Calculated properties

| Crystal | Symmetry | System | Method | Remark | Result | observed |
|---|---|---|---|---|---|---|
| triclinic ordered Hf₀.₇₅Ti₀.₂₅N | P1̄ | Mo_Hf (site 2 of 2), under +1.5% of biaxial strain in the (010) plane ({110} on the underlying cubic axes), 1 in 12 | DFT-PBE | - | lattice parameter along the a axis 3.131 Å; unit-cell edge length b 5.553 Å; unit cell dimension c 5.588 Å; average nearest-neighbor distance at the 6-coordinate dopant site 2.289 Å; relative change in volume per atom -0.420 % | - |
| Zn2SSe | P-4m2 | - | PBE+D3(BJ) | - | V/N 21.2 A^3/atom | - |
| orthorhombic CN₄Si₂ (100) | Aea2 | 8.3 Å film | HSE06@PBE | - | theoretical lowest direct bandgap 5.113 eV | - |
| ferroelectric LiNbO₃ (112̄0) | - | 7.7 Å film | DFT-PBEsol | - | theoretical band gap 2.89 eV | bulk LiNbO3 (R3c): optical gap = 3.8 eV (single crystal, onset of fundamental absorption, approximate) |
| hcp Ru | P6₃/mmc | - | revPBE | - | DOS near EF (about ±0.4 eV) 0.849 states/eV per atom | - |
| tetragonal B₂Te₅ (100) | I4/m | 16.0 Å film | r2SCAN+D3(BJ)-ATM+SOC | doubtful: it includes the strain energy of another functional's geometry | E_surf 0.32 J/m^2 | - |
| monoclinic BiSb₃Se₃Te₃ | Cm | neutral V_Sb (site 1 of 3), 30-atom cell, from the pure elements | PBE+D3(BJ) | - | defect formation enthalpy ΔHf 2.09 eV | - |
| rock-salt ClLi | Fm3̄m | - | PET-OMat-S (machine-learned potential) | - | V/N 17.0 A^3/atom | volume = 17.00 Å³/atom (diffraction) |
| rhombohedral CaF₆Sn | R3̄ | Sb_Sn, 1 in 4 | DFT-PBE | - | lattice parameter along the a axis 5.911 Å; unit cell dimension c 14.86 Å; average nearest-neighbor distance at the 6-coordinate dopant site 2.052 Å; relative change in volume per atom 0.944 % | - |
| baddeleyite-type NNbO | P2₁/c | - | DFT (LDA) | doubtful: it includes the strain energy of another functional's geometry | ΔHf -2.17 eV per atom | - |
| wurtzite AsIn | P6₃mc | - | DFT-PBEsol | - | V/N 28.2 A^3/atom | AsIn (F-43m): volume = 27.79 Å³/atom (diffraction) |
| BiNa | - | (110) thin film, about 12 Å thick ({100} on the underlying cubic axes), with Ag for the outermost Na | DFT (r2SCAN) | doubtful | DOS near EF (about ±0.2 eV) 0.526 states/eV per atom | - |
| LaCo2Ge | R-3m | (11-20) surface, 4.0 Å film | DFT (LDA) | - | mean nearest-neighbour (NN) spacing 2.278 Å; z_max − z_min of the slab's atomic positions 2.864 Å; shortest interatomic distance d_min 2.263 Å | - |
| rhombohedral BNbSiZr (112̄0) | R3m | 5.1 Å film | RPBE | - | DOS near EF (about ±0.2 eV) 0.674 states/eV per atom | - |
| rhombohedral GaInO₃ | R3c | Ge_In, 1 in 8 | DFT (LDA) | - | lattice parameter along the a axis 5.207 Å; unit cell dimension c 13.69 Å; average nearest-neighbor distance at the 6-coordinate dopant site 1.960 Å; relative change in volume per atom -0.264 % | - |
| trigonal N₂SiZn | P3m1 | Bi_Si, under +1.2% of biaxial strain in the (0001) plane (on the ordered crystal's own axes), 1 in 9 | DFT-PBE | - | theoretical largest energy gap near the Fermi level 1.091 eV; theoretical E_gap (HOMO-LUMO) 0.000 eV | - |